At the DFT-LDA level, VReS4 (space group P-6m2) (at 6 GPa) shows a volume per atom of 14.6 Å3/atom.

According to optB88-vdW, fergusonite LaNbO4 (space group C2/c) (+3% (001) biaxial strain) (remark: doubtful) has a volume per atom of 14.5 Å3/atom. Experiment gives unstrained LaNbO4 (C2/c) a volume of 13.95 Å³/atom (diffraction).

According to LAK, rock-salt SrS (space group Fm-3m) has a volume per atom of 28.0 Å3/atom. Experimentally, SrS (Fm-3m) has a volume of 27.27 Å³/atom (diffraction).

According to rev-vdW-DF2, Sn4C3Ge (space group P3m1) (+1.5% uniaxial strain along [0001]) has a volume per atom of 19.1 Å3/atom.